Crystal & Symmetry & Theory & Remark & Volume [Å³/atom] & lab value \\
\hline
SrCaScAg4Ge3 & I212121 & DFT-PBEsol & - & 21.1 & - \\
cubic potassium tantalum oxide & - & mBEEF & - & 12.7 & volume = 12.69 Å³/atom (298 K, diffraction) \\
Sr$_{3}$PbO$_{5}$ & P$\bar{4}$3m & MS1 & - & 19.0 & - \\
Mn$_{6}$FeCo$_{3}$Ge$_{6}$ & P312 & MACE-MPA-0 (machine-learned potential) & - & 12.9 & - \\
Zr$_{4}$SiC$_{2}$P & P$\bar{6}$m2 & DFT-PBEsol & - & 15.6 & - \\
Ba$_{2}$Pt$_{6}$GaAs & R$\bar{3}$m & PET-OMat-S (machine-learned potential) & - & 22.5 & - \\
Sr$_{2}$NiPt$_{3}$Si$_{4}$ & P$\bar{4}$m2 & MACE-MPA-0 (machine-learned potential) & - & 18.2 & - \\
Rb$_{2}$LiSb & Cmcm & DFT-r2SCAN & - & 39.6 & - \\
YNiAl$_{3}$ & Pnma & DFT-PBEsol & - & 17.1 & - \\
MgCu$_{2}$SiS$_{2}$Se$_{2}$ & Fmm2 & DFT-r2SCAN & - & 20.1 & - \\
MgY$_{2}$Sc & P4mm & r2SCAN+D3(BJ)-ATM & - & 28.0 & - \\
Ti$_{4}$Fe$_{2}$As$_{3}$ & Amm2 & DFT-HSE06 & doubtful & 14.8 & - \\
Pd$_{2}$Cu$_{9}$Au$_{3}$ & I4/mmm & DFT-r2SCAN & - & 14.6 & - \\
half-Heusler HfRuSb & - & DFT-PBEsol & - & 20.3 & - \\
Hg$_{3}$BiI$_{3}$ & Pm & DFT-PBEsol & - & 38.8 & - \\
NbV$_{2}$Ru$_{6}$Zn$_{3}$ & Immm & HSE03 & - & 13.6 & - \\